Computed values

Al3NP2 (P3m1), at 10 GPa by B3PW91 -> theoretical band gap E_g 1.48 eV
Pb₄SeS₂Te (Pmmm) by BEEF-vdW -> theoretical band gap E_g 0.42 eV
Au₂HfCl₂Br₄ (C2/m) by GGA-PBEsol -> electron effective mass m* 0.40 m_e
Sc₅SbP₄ (Immm), on the lattice of Y5SbP4 by OFR2 -> density of states within about 0.2 eV of the Fermi energy 0.134 states/eV per atom
chalcopyrite ZnSnAs₂, +1% biaxial strain in the (001) plane, other dimensions held by optPBE-vdW -> wavenumber of the lowest-lying optical phonon at the Brillouin zone centre (negative if imaginary) 59.13 cm-1
LaScO₃ (P6̄m2) by PET-OMat-S+D3(BJ) (machine-learned potential) (remark: without LO-TO splitting) -> ω_max(Γ) 655 cm-1
BaNi₂Si₂N (I4/mmm) by MACE-MPA-0 (machine-learned potential) (remark: without LO-TO splitting) -> ω_max(Γ) 670 cm-1
Sc₂InAlN₄ (Cmmm) by PET-OMAD-S (machine-learned potential) -> compression modulus 203 GPa
Na₂SnAs₂ (P3̄m1) by PET-OMat-S (machine-learned potential) -> formation energy per atom -0.14 eV atom⁻¹
Ca₂LaSc (P4mm) by r²SCAN -> density of states within about 0.2 eV of the Fermi energy 1.080 states/eV per atom, Drude plasma energy ħω_p averaged over directions 1.742 eV, ab-plane unscreened plasma frequency 1.773 eV, intraband plasma frequency ω_p (E ∥ c) 1.677 eV, directionally averaged resistivity–mean free path product 42.64 10⁻¹⁶ Ω m², in-plane ρ_0 × λ (⊥ c) 41.10 10⁻¹⁶ Ω m²
antiperovskite Rb₃AuO (Pm3̄m) by r²SCAN -> mass per unit volume 4.644 g/cm³, mean NN distance 2.987 Å, cell parameter a 5.516 Å, ⟨d_NN⟩ (Rb site, 2-fold coordination) 2.758 Å [measured: a = 5.501 Å (diffraction)]
LaAgMgGa₄ (P4/mmm) by SOGGA -> density of states within about 0.2 eV of the Fermi energy 0.418 states/eV per atom